{"compound": "SnGeO4", "space_group": "I-4m2", "method": "DFT-PBEsol", "lattice parameter a [angstrom]": 3.878, "lattice parameter c [angstrom]": 9.705, "ρ_calc [g/cm^3]": 5.811, "mean NN distance [angstrom]": 1.925, "shortest Ge–neighbor distance in the first coordination shell [angstrom]": 1.865, "maximum distance from Ge to its first-shell neighbors [angstrom]": 1.968}
{"compound": "rocksalt TiC", "space_group": "No. 225", "system": "-0.5% uniaxial strain along [111]", "experiment": "unstrained TiC (cubic, Fm-3m): density 4.9 g/cm³; unstrained TiC (fcc, Fm-3m): a = 4.327 Å (X-ray diffraction)", "method": "DFT-PBEsol", "lattice parameter a [angstrom]": 4.290, "ρ_calc [g/cm^3]": 5.039, "mean NN distance [angstrom]": 2.145, "shortest C–neighbor distance in the first coordination shell [angstrom]": 2.145, "maximum distance from C to its first-shell neighbors [angstrom]": 2.145, "⟨ε⊥⟩ [%]": 0.124}
{"compound": "ordered Sc0.5In0.5N", "space_group": "No. 160", "method": "DFT-PBEsol", "lattice parameter a [angstrom]": 3.483, "lattice parameter c [angstrom]": 16.85, "ρ_calc [g/cm^3]": 5.286, "mean NN distance [angstrom]": 2.101}
{"compound": "B2 YZn", "space_group": "Pm-3m", "experiment": "a = 3.577 Å (CsCl type, 298 K)", "method": "DFT-PBEsol", "lattice parameter a [angstrom]": 3.519, "ρ_calc [g/cm^3]": 5.879, "mean NN distance [angstrom]": 3.048, "Zn–neighbour distance averaged over the 8 closest atoms [angstrom]": 3.048}
{"compound": "α-quartz BeF2", "space_group": "No. 152", "experiment": "a = 4.739, c = 5.179 Å (trigonal, α-quartz type)", "method": "DFT-r2SCAN", "remark": "doubtful", "lattice parameter a [angstrom]": 4.669, "lattice parameter c [angstrom]": 5.135, "mean NN distance [angstrom]": 1.546}
{"compound": "NbIr3", "space_group": "Pm-3m", "experiment": "a = 3.89 Å (L1_2), density 18.8 g/cm³ (L12)", "method": "DFT-PBEsol", "lattice parameter a [angstrom]": 3.882, "ρ_calc [g/cm^3]": 19.00, "mean NN distance [angstrom]": 2.745}
{"compound": "NbAs", "space_group": "No. 109", "experiment": "a = 3.449, c = 11.665 Å, density 7.93 g/cm³ (tetragonal)", "method": "DFT-PBEsol", "lattice parameter a [angstrom]": 3.440, "lattice parameter c [angstrom]": 11.59, "ρ_calc [g/cm^3]": 8.125, "mean NN distance [angstrom]": 2.603}
{"compound": "Rh", "space_group": "Fm-3m", "experiment": "a = 3.8 Å (fcc, 298 K), density 12.42 g/cm³ (293 K, X-ray)", "method": "DFT-PBEsol", "lattice parameter a [angstrom]": 3.783, "ρ_calc [g/cm^3]": 12.62, "mean NN distance [angstrom]": 2.675, "shortest Rh–neighbor distance in the first coordination shell [angstrom]": 2.675, "maximum distance from Rh to its first-shell neighbors [angstrom]": 2.675}